| Crystal | Space group | System | Theory | Remark | Result | experiment |
|---|---|---|---|---|---|---|
| SiC | P63mc | cleavage on the (01-12) plane, 4H polytype, a corrugated cut whose sides interlock by 0.10 Å, with C outermost on one side and Si on the other | r²SCAN | on a k-mesh that may miss the band edges | calculated E_g (rigid opening δ = 0.15 Å) 2.56 eV; calculated E_g (rigid opening δ = 0.3 Å) 2.36 eV; calculated E_g (rigid opening δ = 0.45 Å) 1.92 eV; calculated E_g (rigid opening δ = 0.6 Å) 1.43 eV; calculated E_g (rigid opening δ = 0.65 Å) 1.27 eV; calculated E_g (rigid opening δ = 0.8 Å) 0.77 eV | - |
| BeSe | F-43m | in shear on (111) along [11-2], other stresses relaxed | r²SCAN | on a k-mesh that may miss the band edges | calculated band gap at 17.5% shear strain 2.08 eV; calculated band gap at 21% shear strain 1.91 eV; calculated band gap at 24.5% shear strain 1.76 eV; calculated band gap at 28% shear strain 1.62 eV; calculated band gap at 31.5% shear strain 1.48 eV; calculated band gap at 35% shear strain 1.34 eV | - |
| C | Fd-3m | cleavage on the (310) plane, a cut that shares one atomic plane's atoms between the two sides | r²SCAN | this cut was chosen for its relaxed work, and a flat one may break fewer bonds; on a k-mesh that may miss the band edges | calculated E_g (rigid opening δ = 0.15 Å) 4.08 eV; calculated E_g (rigid opening δ = 0.3 Å) 3.28 eV; calculated E_g (rigid opening δ = 0.45 Å) 2.07 eV; calculated E_g (rigid opening δ = 0.56 Å) 1.18 eV; calculated E_g (rigid opening δ = 0.6 Å) 0.87 eV; calculated E_g (rigid opening δ = 0.8 Å) 0.62 eV | - |
| InP | #216 | ordered alloy formed by replacing 1 out of every 8 In atoms with Be, electrically neutral F-43m cell of In7BeP8, tensile test along [111], fully relaxed apart from the imposed strain | HSE06 on r²SCAN geometries | on a coarse k-mesh that may miss the band edges | E_g at the highest stress reached in r2SCAN (highest filled to lowest empty state, 0 if the impurity supplies carriers) 0.00 eV | - |
| WS2 | #194 | cleavage fracture on (0001) planes, 2H polytype, cleavage across the 3.12 Å gap between adjacent S planes | r²SCAN+rVV10 | on a k-mesh that may miss the band edges | calculated E_g (rigid opening δ = 1.4 Å) 1.25 eV; calculated E_g (rigid opening δ = 1.9 Å) 1.26 eV; calculated E_g (rigid opening δ = 2.6 Å) 1.27 eV; calculated E_g (rigid opening δ = 3.6 Å) 1.28 eV | - |
| ZrS2 | #164 | cleavage fracture on (0001) planes, 1T polytype, cleaved between atomic planes 2.97 Å apart, S-terminated on both sides | r²SCAN+rVV10 | on a k-mesh that may miss the band edges | calculated electronic band gap (cleaved without relaxation, surfaces far apart) 1.42 eV | - |
| MgF2 | #136 | rutile-type, tension parallel to [001] (other stress components fully relaxed) | HSE06 on r²SCAN geometries | past the first instability in r2SCAN; on a coarse k-mesh that may miss the band edges | E_g at σ_max(r2SCAN) 7.81 eV | - |
| SiO2 | #136 | rutile structure | r²SCAN | on a k-mesh that may miss the band edges | calculated electronic band gap 6.51 eV | optical gap 8.75 eV (single crystal, 290 K, optical absorption threshold) |
| CdS | #216 | tensile axis ∥ [100], all other σ_ij = 0 | r²SCAN | on a k-mesh that may miss the band edges | calculated E_gap (tensile strain = 12.5%) 1.20 eV; calculated E_gap (tensile strain = 15%) 1.09 eV; calculated E_gap (tensile strain = 17.5%) 0.96 eV; calculated E_gap (tensile strain = 20%) 0.82 eV; calculated E_gap (tensile strain = 22.5%) 0.66 eV | - |
| BaF2 | Fm-3m | cleavage on the (100) plane, fluorite-type structure, a cut that shares one atomic plane's atoms between the two sides, with F outermost on both sides | r²SCAN | this cut was chosen for its relaxed work, and a flat one may break fewer bonds; on a k-mesh that may miss the band edges | calculated E_g (rigid opening δ = 1.05 Å) 5.55 eV; calculated E_g (rigid opening δ = 1.4 Å) 5.25 eV; calculated E_g (rigid opening δ = 1.9 Å) 5.05 eV; calculated E_g (rigid opening δ = 2.6 Å) 4.97 eV; calculated E_g (rigid opening δ = 3.6 Å) 4.97 eV | - |
| AlN | #216 | tensile axis ∥ [110], all other σ_ij = 0 | HSE06 on r²SCAN geometries | on a coarse k-mesh that may miss the band edges | E_g at σ_max(r2SCAN) 3.78 eV | - |
| BaSnO3 | #221 | cleavage fracture on (110) planes, cubic perovskite structure, cleavage dividing the atoms of one atomic plane between the two halves, O-terminated on both surfaces | r²SCAN | this cut was chosen for its relaxed work, and a flat one may break fewer bonds; on a k-mesh that may miss the band edges | calculated E_g (rigid opening δ = 0.15 Å) 1.33 eV; calculated E_g (rigid opening δ = 0.3 Å) 1.05 eV; calculated E_g (rigid opening δ = 0.45 Å) 0.86 eV; calculated E_g (rigid opening δ = 0.53 Å) 0.79 eV; calculated E_g (rigid opening δ = 0.6 Å) 0.76 eV; calculated E_g (rigid opening δ = 0.8 Å) 0.71 eV | - |
| ZrO2 | Pca21 | polar orthorhombic structure, axes b < c < a, in shear on (001) along [010], other stresses relaxed | HSE06 on r²SCAN geometries | on a coarse k-mesh that may miss the band edges | E_g at σ_max(r2SCAN) 5.27 eV | - |